Calculated properties

Task: estimate the HSE06 result for YSc5Al4 [P4/mmm] (remark: doubtful: the average over energy may be far from the value at the Fermi level itself, and can even change the other way).
Answer: DOS near E_F (about ±0.2 eV) 0.546 states/eV per atom

Task: estimate the HSE06+D3 result for CaAl2S4 [R-3m] (+4.5% shear strain between [1-100] and [0001]).
Answer: calculated minimum direct band gap 2.770 eV, E_strain 1.544 meV/atom and τ_shear 0.509 GPa
When unstrained CaAl2S4 (Fddd) is measured, the band gap is 4.63 eV (single crystal, 300 K, optical energy gap).

Task: estimate the BEEF-vdW result for HgCdMg2Te4 [I-4] (remark: without LO-TO splitting).
Answer: maximum zone-center phonon frequency (no LO-TO splitting) 244 cm^-1

Q: What does mBJ give for BaHfPb2O6 [P4mm]?
A: The effective mass of electrons is 0.25 m₀.

Task: estimate the PBEsol result for boron phosphide (BP) [P4_2/mnm].
Answer: calculated bandgap energy 0.3 eV
As measured, BP (adamantine, F-43m) has a band gap of 2.0 eV (300 K).

Q: What does r2SCAN give for PbSn4 [I4/m]?
A: The average volume per atom is 28 Å³ per atom.

Q: What does PBEsol give for palmierite-type Ba3P2O8 ([1-100]–[11-20] shear strain: +4.5%)?
A: The total (electronic + ionic) dielectric constant is 16.

Task: estimate the r2SCAN+D3(BJ) result for Nb2O2I3Br [P1].
Answer: effective mass of electrons 0.93 m₀